Computed values

1. W10O29 (P2/m): r2SCAN formation energy -2.31 eV per atom; vs expt.: formation enthalpy -16200 kJ/mol for W20O58 (monoclinic)
2. full-Heusler Ru2VGe: r2SCAN formation energy -0.42 eV per atom
3. orthorhombic strontium hafnate (#62): LAK formation energy -3.67 eV per atom; vs expt.: formation enthalpy -426.26 kcal/mol (298 K)
4. AlB2-type scandium diboride: vdW-DF3-opt2 formation energy -0.90 eV per atom; vs expt.: formation enthalpy -1.06 eV/atom (298 K, solute-solvent drop calorimetry)
5. SrSn2Se4 (Fdd2): MS2 (remark: it relaxed far from the starting structure) formation energy -0.88 eV per atom
6. monoclinic WO3 (P21/c): PBE+D3 (remark: D3 may have made this false) formation energy -2.16 eV per atom; vs expt.: formation enthalpy -842.9 kJ/mol
7. CsCl-type YMg: vdW-DF-cx formation energy -0.10 eV per atom; vs expt.: formation enthalpy -25.2 kJ/mol (powder)
8. ytterbium dialuminide (#227): OFR2 formation energy -0.48 eV per atom